Calculations on IrSbS [Pmn21] with r2SCAN (remark: doubtful: it includes the strain energy of another functional's geometry) yield a formation energy of -0.55 eV per atom.
Calculations on Y3Sc4N7 [Cm] (-3% biaxial strain in the (001) plane, other dimensions held) with r2SCAN yield an energy relative to the unstrained cell of 37.59 meV/atom and a mean in-plane stress, positive in tension of -16.25 GPa.
As measured, Si0.5Ge0.5 (diamond-type random alloy, Fd-3m) has a highest zone-centre phonon of 490 cm⁻¹ (film, 300 K, Raman scattering). Calculations on SiGe [Pmma, no. 51] (+5.4% [010]/[100] shear strain) with GFN1-xTB (tight binding) (remark: without LO-TO splitting) yield a highest zone-center phonon frequency of 432 cm⁻¹.
With r2SCAN, we obtain for Al2PBr [P-6m2, no. 187] a theoretical band gap of 0.00 eV.
Calculations on BaLaNi2O5 [P4/mmm, no. 123] with r2SCAN yield a largest spin moment on one atom of 1.380 μB.
With PBEsol, we obtain for In5GaAs6 [P-4m2, no. 115] (1.5 GPa) a volume of 26.7 Å³ per atom.
Calculations on SbFeNAs [R3m, no. 160] with LDA (remark: doubtful) yield a formation energy of 0.05 eV per atom.
With MACE-MPA-0 (machine-learned potential), we obtain for Au3Ag2Sn [C2/m] (+2.4% biaxial strain in the (001) plane) a volume of 19.6 Å³ per atom.
With AM05, we obtain for yttrium orthochromite (YCrO3) [Pnma, no. 62] (↑↓↑↓ spin stacking of (010) planes) (remark: doubtful: it includes the strain energy of another functional's geometry) an energy relative to the ferromagnetic start of -17.51 meV per Cr atom.
Calculations on cubic cesium lead trifluoride [Pm-3m, no. 221] (-0.5% [111] uniaxial strain) with PBE+D3(BJ) yield an energy relative to the unstrained cell of 0.057 meV/atom and a uniaxial stress, positive in tension of -0.153 GPa.
With PBEsol, we obtain for Pt2GeSi [Pmn21] (+3.6% shear strain between [001] and [100]) a mean distance to the nearest neighbour of 2.461 Å, a shortest distance from Pt to its first shell of neighbours of 2.424 Å and a longest distance from Pt to its first shell of neighbours of 3.054 Å.
Calculations on RuCo2NiSi8 [Cmmm, no. 65] with PBE (remark: doubtful: it includes the strain energy of another functional's geometry) yield a formation energy of -0.39 eV per atom.
Measurements on Hg3Bi2S2Cl8 (C2/m) find a band gap of 3.26 eV (optical measurement). With HSE06@PBE, we obtain for Hg3Bi2S2Cl8 [C2/m, no. 12] a theoretical band gap of 3.98 eV.
With PBE, we obtain for Ba2TiMoO6 [Fm-3m, no. 225] (with the lattice vectors of Pb2TiMoO6) a density of states within about 0.2 eV of the Fermi level of 0.335 states/eV per atom.
With PET-OMat-S (machine-learned potential), we obtain for CoAgSn2 [Pmn21] (remark: without LO-TO splitting) a highest zone-center phonon frequency of 230 cm⁻¹.
Calculations on InGe2SbTe5 [P3m1] with rVV10 (remark: doubtful: the gap is so narrow that the bands may be crossed or inverted) yield a theoretical smallest direct gap of 0.562 eV.
With PBE, we obtain for KNaSbNbO6 [F-43m, no. 216] ((110)-plane biaxial strain: +1.5%) (remark: doubtful) a hole mass (harmonic mean over directions) of 1.481 m_e.
As measured, RuSi2 (phase not stated) has a formation enthalpy of -16 kcal/mol (298 K). With PBEsol, we obtain for RuSi2 [P6/mmm, no. 191] a formation energy of 0.17 eV per atom.
Experimentally, unstrained TiC (rock-salt, Fm-3m) has a bulk modulus of 242 GPa. Calculations on titanium monocarbide (TiC) [Fm-3m, no. 225] (with the lattice vectors of HfC) with PBEsol yield a bulk modulus of 96 GPa.
With SevenNet-0 (machine-learned potential), we obtain for KEuHfNbO6 [F-43m] a volume of 13.8 Å³ per atom.
As measured, SiO2 (rutile (stishovite), P42/mnm) has a highest zone-centre phonon of 967 cm⁻¹ (Raman scattering). With PBE, we obtain for silicon dioxide (SiO2) [C2/c, no. 15] (remark: without LO-TO splitting) a highest zone-center phonon frequency of 1220 cm⁻¹.
Experiment gives unstrained AuAgTe4 (P2/c) a highest zone-centre phonon of 158 cm⁻¹ (300 K, polarized Raman). Calculations on AuAgTe4 [P2/c] (+1.5% uniaxial strain along [010], other dimensions held) with PBEsol (remark: without LO-TO splitting) yield a highest zone-center phonon frequency of 170 cm⁻¹.
With PBE, we obtain for lanthanum lutetium oxide (LaLuO3) [Pnma, no. 62] (remark: doubtful) a hole mass (harmonic mean over directions) of 2.190 m_e.
With WC, we obtain for PdAg2ZnAl4 [Amm2, no. 38] ((010)-plane biaxial strain: +1.6%) a density of states within about 0.2 eV of the Fermi level of 0.272 states/eV per atom and a mean in-plane stress, positive in tension of 2.361 GPa.
With r2SCAN, we obtain for barium diiodide (BaI2) [Pnma, no. 62] (remark: without LO-TO splitting) a highest zone-center phonon frequency of 104 cm⁻¹.
With PBEsol, we obtain for AuCu3-type LaTl3 a density of states within about 0.2 eV of the Fermi level of 0.515 states/eV per atom, a mean Fermi velocity of 6.567 10⁵ m/s, a shear modulus (Hill average) of 22.14 GPa, a Young's modulus (Hill average) of 57.89 GPa, an elastic constant C11 of 73.02 GPa and an elastic constant C12 of 38.57 GPa.
When Cu2SnS3 (Cc) is measured, the volume is 20.06 Å³/atom (293 K, diffraction). Calculations on monoclinic dicopper tin trisulfide with SevenNet-0 (machine-learned potential) yield a volume of 20.4 Å³ per atom.
With HSE06@PBE, we obtain for disilicon trioxide (Si2O3) [Cmcm, no. 63] a theoretical smallest direct gap of 1.164 eV.
With PBE+D3(BJ), we obtain for W2MoVS8 [Pmm2, no. 25] ((010)-plane biaxial strain: +1.5%) a density of states within about 0.4 eV of the Fermi level of 0.234 states/eV per atom, an energy relative to the unstrained cell of 6.288 meV/atom and a mean in-plane stress, positive in tension of 3.965 GPa.
With MS2, we obtain for CrTaNbC3 [P3m1, no. 156] (remark: doubtful: it includes the strain energy of another functional's geometry) a formation energy of -0.33 eV per atom.
With r2SCAN, we obtain for Sr2PdO3 [Immm, no. 71] (+2% [001] uniaxial strain) a lowest optical phonon at the zone centre (negative if imaginary) of -123.8 cm⁻¹.
With PBE, we obtain for Ge3SiO8 [C2, no. 5] (+2% [100] uniaxial strain) a volume of 15.7 Å³ per atom.